We ran GGA-PBEsol on Rb2SnBr4Cl2 (space group I4/mmm) and found that its volume is 31.9 Å³ per atom. We ran RPBE on TiGe (space group F-43m) and found that its volume is 25.7 Å³ per atom. We ran r²SCAN on TiRu3O8 (space group Immm) (under biaxial strain of +0.8% in the (001) plane) and found that its volume is 10.6 Å³ per atom. We ran PET-MAD-S 1.6 (machine-learned potential) on zinc selenide and found that its volume is 22.7 Å³ per atom. As measured, it has a volume of 22.55 Å³/atom (diffraction). When RuNiGe4 (space group R-3m) (-1% uniaxial strain along [11-20]) is calculated with GGA-PBEsol, the volume is 15.9 Å³ per atom. When rock-salt TiN (space group Fm-3m) (-0.75% uniaxial strain along [111]) is calculated with GGA-PBEsol, the volume is 9.3 Å³ per atom. Measurements on unstrained TiN (Fm-3m) find a volume of 9.49 Å³/atom (diffraction). When WHf5Cr2N8 (space group Cm) is calculated with MACE-MPA-0 (machine-learned potential) (remark: not the ground state; doubtful), the volume is 11.1 Å³ per atom. When α-cristobalite GeO2 (space group P41212) is calculated with GGA-PBEsol, the volume is 14.9 Å³ per atom. In the lab, GeO2 (P42/mnm) shows a volume of 9.22 Å³/atom (diffraction).